Simulation summary

Calculations on WBSe$_{3}$ in P-3m1, trigonal with GLLB-SC yield a theoretical E$_{g}$,dir − E$_{g}$ (GLLB-SC) of 0.26 eV.
With r2SCAN meta-GGA, we obtain for TaSb in P-6m2, hexagonal a magnetic moment of 0.00 μ_B/atom.
With LDA against the same mixture, we obtain for CsRbHfWB2O9 in P2_1 (compare: mixture) a ΔE$_{LDA}$ vs. competing-phase mixture of 66 meV/atom.
Calculations on ThRb$_{4}$Se$_{8}$ in I-4, tetragonal with r2SCAN+rVV10 yield an incompressibility of 10 GPa.
With r2SCAN meta-GGA, we obtain for Al$_{6}$RuMo$_{4}$B$_{4}$ in Immm, orthorhombic (spin-orbit: if heavy) a phonon contribution to the resistivity at T = 300 K along the best-conducting axis of 16.26 μΩ cm, a ratio of the largest to the smallest principal resistivity of 12.88, an electrical resistivity due to phonon scattering at 77 K in the Ziman approximation, using r2SCAN with any correction for spin-orbit interaction of 2.60 μΩ cm, a (1/ρ)(dρ/dT) of the phonon-limited resistivity at 300 K in r2SCAN with any SOC correction of 0.435 % per K, an electron Drude lifetime τ$_{D}$ at T = 300 K from r2SCAN, with spin–orbit correction if any of 24.2 fs and a plasma energy ħω_p calculated with r2SCAN, including any SOC shift of 2.59 eV.
As measured, BeSeO4 (phase not stated) has a formation enthalpy of -890.36 kJ/mol (298.15 K). With r2SCAN+rVV10, we obtain for BeSeO$_{4}$ in I-4, tetragonal a formation enthalpy of -1.47 eV per atom.
Calculations on the (10-11) surface of Ga3Si2As3 in R3m with r2SCAN meta-GGA (remark: may be polar) yield a surface energy γ of 1.08 J/m².
With r2SCAN meta-GGA, we obtain for the (10-10) surface plane of TiHf$_{2}$Ba$_{3}$S$_{9}$ in P6$_{3}$/mmc, hexagonal a VBM depth below vacuum of 5.01 eV.
With r2SCAN+rVV10, we obtain for AlScDy$_{2}$O$_{6}$ in P2$_{1}$/c, monoclinic a V/N of 11.1 Å³/atom.
In experiments on LiO2 (Pnnm), the volume is 9.61 Å³/atom (diffraction). With HSE06 hybrid DFT, we obtain for orthorhombic LiO$_{2}$ a V/N of 9.4 Å³/atom.
Calculations on GaKSb$_{4}$ in Pnma, orthorhombic (temperature: 600, bands: hse06, carriers: electrons, doping: 19) with AMSET without the carriers' screening of phonons (r2SCAN's bands fitted to HSE06's, with spin-orbit coupling) yield a Fröhlich scattering fraction for electrons in the impurity-free crystal at 600 K of 80 %, a polar optical phonon scattering rate of electrons in the pure crystal at 600 K of 27.5 per ps, an electron conductivity σ$_{n}$ at 600 K (10¹⁹ electrons/cm³, AMSET) of 273 S/cm and an AMSET-predicted Seebeck coefficient α at 600 K for 10¹⁹ cm⁻³ electron doping of -258 uV/K.
With r2SCAN+U, we obtain for AlW(BO3)2 in R-3 an incompressibility of 213 GPa.
Calculations on Mn$_{7}$Co$_{3}$O$_{11}$ in P2$_{1}$, monoclinic with r2SCAN+U yield a formation enthalpy of -1.70 eV per atom.
With HSE06 hybrid DFT, we obtain for Ga$_{2}$InAgAs$_{2}$S$_{2}$ in Pmc2$_{1}$, orthorhombic a theoretical band gap of 1.19 eV.
With r2SCAN, from the Fermi surface, we obtain for Mo2P in P-62m a mean free-carrier plasma frequency ω$_{pl}$ of 4.01 eV.
With r2SCAN meta-GGA, we obtain for La3RhO7 in Cmcm an incompressibility of 121 GPa.